Calculated properties

| Crystal | Symmetry | Case | Method | Result | experiment |
|---|---|---|---|---|---|
| Nb2Si2CN | P4mm | - | PET-MAD-S 1.6 (machine-learned potential) | Hill shear modulus 95.80 GPa; aggregate Young's modulus Y (VRH) 251.4 GPa; elastic constant C11 349.6 GPa; elastic constant C12 193.1 GPa; elastic constant C13 149.8 GPa; elastic constant C33 327.0 GPa | - |
| rock-salt AgCl | Fm-3m | - | PBEsol | Hill shear modulus 7.74 GPa; aggregate Young's modulus Y (VRH) 22.23 GPa; elastic constant C11 78.25 GPa; elastic constant C12 46.80 GPa; elastic constant C44 4.61 GPa; Hill-averaged Poisson ratio 0.435 | shear modulus = 7.1 GPa, Young's modulus = 20 GPa, C11 = 60 GPa (single crystal, 298 K), C12 = 36.2 GPa (NaCl type, single crystal, 298 K), C44 = 6.2 GPa (295 K), Poisson's ratio = 0.414 (isotropic average of measured elastic constants) |
| ordered Al0.25In0.75P | P-43m | - | PBEsol | Hill shear modulus 35.18 GPa; aggregate Young's modulus Y (VRH) 90.69 GPa; maximum zone-centre vibrational frequency of the computational cell 393.3 cm-1; ΔE_mix vs. F-43m InP and F-43m AlP 7.447 meV atom⁻¹; Hill-averaged Poisson ratio 0.289; empirically predicted hardness H_V 5.311 GPa | - |
| MgZnO2 | P3m1 | -1.5% biaxial strain in the (0001) plane | PBEsol | Hill shear modulus 41.82 GPa; aggregate Young's modulus Y (VRH) 114.2 GPa; elastic constant C11 204.3 GPa; elastic constant C12 121.2 GPa; elastic constant C13 104.5 GPa | - |